Computed values

With DFT (LDA), we obtain for Pt₂TeSe₃ [#10] a ΔEf of -0.3 eV/atom.
With revPBE, we obtain for defect chalcopyrite CdIn₂Se₄ a ΔEf of -0.6 eV/atom.
With PBEsol+D3, we obtain for MgSn₃O₄ [#38] a ΔEf of -1.6 eV/atom.
Calculations on ScInN₂ [#65] with DFT-PBE yield a ΔEf of -0.8 eV/atom.
Calculations on Sc₂Cd₂InGaC₄ [#121] with MACE-MPA-0 (machine-learned potential) yield a ΔEf of 0.7 eV/atom.
Calculations on NaZnSb [#129] with DFT-PBEsol yield a ΔEf of -0.3 eV/atom.
Calculations on AlInGa4As6 [Cm] with DFT (LDA) yield a ΔEf of -0.3 eV/atom.
With DFT-r2SCAN, we obtain for LaPtIn [P-62m] a ΔEf of -1.1 eV/atom.
Calculations on GeSi₃ [#156] with DFT (LDA) yield a ΔEf of 0.0 eV/atom.
Calculations on gamma-TiCu [#129] with DFT-PBE (remark: doubtful: it includes the strain energy of another functional's geometry) yield a ΔEf of -0.1 eV/atom. In the lab, TiCu (P4/nmm) shows a formation enthalpy of -22.2 kJ/mol, or -0.115 eV/atom (powder, calorimetry).
With PET-OMat-S (machine-learned potential), we obtain for Ni3In2Sb2 [C2/m] a ΔEf of -0.2 eV/atom.
With DFT-r2SCAN, we obtain for HfZr4CN4 [R3m] (remark: doubtful: it includes the strain energy of another functional's geometry) a ΔEf of -1.8 eV/atom.
Calculations on EuPb3Te4 [Pm-3m] with DFT-PBE yield a ΔEf of -0.7 eV/atom.
Calculations on Ti₂ZrSe₄Te₂ [#12] with DFT (LDA) (remark: doubtful: it includes the strain energy of another functional's geometry) yield a ΔEf of -1.0 eV/atom.
Calculations on W3MoSTe7 [Pm] with PBE+D3(BJ) yield a ΔEf of -0.2 eV/atom.
With DFT-r2SCAN, we obtain for TiVO₄ [#7] (remark: doubtful: it includes the strain energy of another functional's geometry) a ΔEf of -2.9 eV/atom.
Calculations on CoNi₂Si₄Ge₂ [#44] with DFT-PBE yield a ΔEf of -0.3 eV/atom.
With DFT (LDA), we obtain for Sc₂AlIn₃N₆ [#12] a ΔEf of -1.0 eV/atom.
Calculations on TiMo3N4 [P-3m1] with DFT (LDA) yield a ΔEf of -1.1 eV/atom.
Calculations on KAg3 [Pm-3m] with DFT-PBE yield a ΔEf of 0.3 eV/atom.
Calculations on WMoS₂Te₂ [#8] with PET-OMAD-S+D3(BJ) (machine-learned potential) yield a ΔEf of -0.6 eV/atom.
Calculations on ZrGe₂Si₃N₈ [#6] with PET-MAD-S 1.6 (machine-learned potential) yield a ΔEf of -0.9 eV/atom.
Calculations on thortveitite-type Mg₂As₂O₇ with DFT-PBE yield a ΔEf of -1.9 eV/atom.
With r²SCAN+D3(BJ), we obtain for Bi3SbSeS2Te3 [Cm] (remark: doubtful: it includes the strain energy of another functional's geometry) a ΔEf of -0.3 eV/atom.
With DFT-PBEsol, we obtain for HgSbTe₂ [#187] (remark: doubtful: it includes the strain energy of another functional's geometry) a ΔEf of 0.1 eV/atom.
Calculations on an isolated sheet of MnGeCl₆ [#146] (1-layer-thick film) with DFT-PBEsol (remark: doubtful: it includes the strain energy of another functional's geometry) yield a ΔEf of -0.9 eV/atom.
With MACE-MPA-0 (machine-learned potential), we obtain for ScHfCo₂In [#65] a ΔEf of -0.3 eV/atom.
Calculations on TaTiSi2 [Cmmm] with DFT-r2SCAN (remark: doubtful: it includes the strain energy of another functional's geometry) yield a ΔEf of -0.4 eV/atom.
Calculations on L11 PtCu [R-3m] with DFT (LDA) (remark: doubtful: it includes the strain energy of another functional's geometry) yield a ΔEf of -0.1 eV/atom.
With DFT-PBE, we obtain for La₂AlGaSe₆ [#146] a ΔEf of -1.2 eV/atom.
With DFT-PBEsol, we obtain for beta-Si3N4 [P63/m] a ΔEf of -1.4 eV/atom. Measurements on Si3N4 (P63/m) find a formation enthalpy of -828 kJ/mol (powder, 298.15 K, fluorine combustion calorimetry).
Calculations on Sr₂Ca₄SnGeO₂ [#65] with DFT-r2SCAN (remark: doubtful: it includes the strain energy of another functional's geometry) yield a ΔEf of -1.7 eV/atom.